Computed values

SevenNet-l3i5 (machine-learned potential) predicts that orthorhombic V2SnSb (Pmma) ((2,2) superlattice) has a modulus of rigidity (Hill average) of 47.34 GPa, a Hill-averaged Young's modulus of 125.4 GPa, a Poisson's ratio (Hill) of 0.324, a polycrystalline longitudinal elastic wave velocity vl of 5.021 km/s, a transverse elastic wave velocity in the polycrystal of 2.560 km/s and a θD from elastic constants of 316.4 K.
Experimentally, CuGaSe2 (I-42d) has a band gap of 1.68 eV (chalcopyrite). LDA gives chalcopyrite copper gallium diselenide (I-42d) a theoretical E_gap of 0.0 eV.
HSE06 predicts that Ir3Ge2 (P-3m1) has a theoretical E_gap of 0.0 eV.
TPSS predicts that orthorhombic ordered NbSe0.5S0.5 (Pmm2) ((4,4) superlattice) has a theoretical E_gap of 0.0 eV.
PBEsol predicts that tetragonal PtNi4 (I4/m) has a total magnetic moment per atom of 0.6 Bohr magnetons per atom.
BLYP gives trigonal FeCoRuGe (P3m1) ((3,3) superlattice) a DOS within ~0.4 eV of EF of 0.900 states/eV per atom, a near-EF spin polarization of -33.97 % and a maximum local spin moment of 2.854 μ_B.
OFR2 predicts that A-type cerium(III) oxide has a DOS within ~0.4 eV of EF of 1.247 states/eV per atom, a near-EF spin polarization of 91.69 % and a maximum local spin moment of 0.891 μ_B.
rev-vdW-DF2 gives an isolated sheet of NpO2F2 (neptunyl fluoride) (bilayer, parallel stacking, O over O) (remark: doubtful) a theoretical E_gap of 0.0 eV.
HSE06 predicts that Pt2Pd2Ni2AlGa (Pmmm) (1 + 1 superlattice) has a total magnetic moment per atom of 0.2 Bohr magnetons per atom.
MGGAC predicts that tetragonal Ti8VMo (P4/n) ((2,2) superlattice) has a DOS within ~0.4 eV of EF of 1.537 states/eV per atom.
r²SCAN predicts that Fe3Co (Pmmn) (remark: doubtful: it relaxed to a cell whose proportions differ from the given one's by over 8%) has a formation energy of 0.1 eV per atom.
PBEsol predicts that rhombohedral Sc3InS6 (R3) has a me* of 0.72 m0.
PET-MAD-S 1.6 (machine-learned potential) predicts that tetragonal AgCu2I2Br2 (P-42m) ((2,2) superlattice) has a C44 of 7.42 GPa, a Poisson's ratio (Hill) of 0.360, a polycrystalline longitudinal elastic wave velocity vl of 2.388 km/s, a transverse elastic wave velocity in the polycrystal of 1.116 km/s and a θD from elastic constants of 120.9 K.
Measurements on Pt3Al (P4/mbm) find a formation enthalpy of -280 kJ/mol, or -0.7255 eV/atom (quoted from the de Boer 1988 and Pretorius 1991 compilations). PBEsol gives Pt3Al (Pm-3m) a formation energy of -0.7 eV per atom.
r²SCAN predicts that rhombohedral ordered SnPbS0.5Se0.5Te (R3m) ((2,2) superlattice) has a formation energy of -0.4 eV per atom.
LDA gives tetragonal ordered TiFeIrAl0.5Ga0.5 (P-4m2) ((2,2) superlattice) a theoretical E_gap of 0.0 eV.
PET-OMat-S (machine-learned potential) predicts that tetragonal ordered Zr0.5Ti0.5Al3 (I4mm) ((1,1) superlattice) has a formation energy of -0.4 eV per atom.
rMS-RPBEl predicts that tetragonal HfTiRhAu3 (P4mm) ((2,2) superlattice) has a volume per atom of 17 Å3/atom.
r²SCAN predicts that trigonal La2AuZnSiGe (P3m1) ((2,2) superlattice) has a volume per atom of 23 Å3/atom.
r2SCAN-L predicts that tetragonal OsCoSn4 (I422) has a DOS within ~0.4 eV of EF of 0.642 states/eV per atom.
r2SCAN+rVV10 predicts that trigonal TiMoS2Te2 (P3m1) has a formation energy of -0.8 eV per atom.
vdW-DF-C09 predicts that orthorhombic ZrTiIr (Imma) has a DOS within ~0.4 eV of EF of 0.799 states/eV per atom.
PBEsol predicts that trigonal GdInO3 (gadolinium indate) (P3m1) ((1,1) superlattice) has a formation energy of -2.5 eV per atom.
HSE06 gives MoSi2-type Ti2Zn a DOS within ~0.4 eV of EF of 0.545 states/eV per atom.
PBEsol gives rhombohedral ZnSnTe2 (R-3m) ((2,2) superlattice) a formation energy of -0.2 eV per atom.
MS-PBEl predicts that cubic TiCo (Pm-3m) has a DOS within ~0.4 eV of EF of 0.638 states/eV per atom, a near-EF spin polarization of 57.91 % and a maximum local spin moment of 1.295 μ_B.
r²SCAN gives Mn2Rh2Co2AlGa (P-4m2) (1 + 1 superlattice) a formation energy of -0.5 eV per atom.
r2SCAN+rVV10 gives trigonal GeBr2 (germanium dibromide) (P-3m1) a theoretical E_gap of 2.4 eV.
PBEsol+DMFT predicts that cubic LiIrNiGa (F-43m) has a highest long-lived on-site d-electron moment in the paramagnetic (PM) phase of 0.090 μ_B, a maximum equal-time d-shell moment of 0.991 μ_B and a quasi-particle mass in units of the bare band mass of 1.263.
PBEsol predicts that TiNbCoNiCu2 (P-3m1) (2 + 2 superlattice) has a volume per atom of 13 Å3/atom.
PBEsol+DMFT predicts that HfNiAuAl (P-3m1) has a highest long-lived on-site d-electron moment in the paramagnetic (PM) phase of 0.063 μ_B, a maximum equal-time d-shell moment of 1.021 μ_B and a quasi-particle mass in units of the bare band mass of 1.086.
HSE06 predicts that monoclinic Li3AgH4Se4 (P2) has an average Se nearest-neighbor distance of 1.466 Å.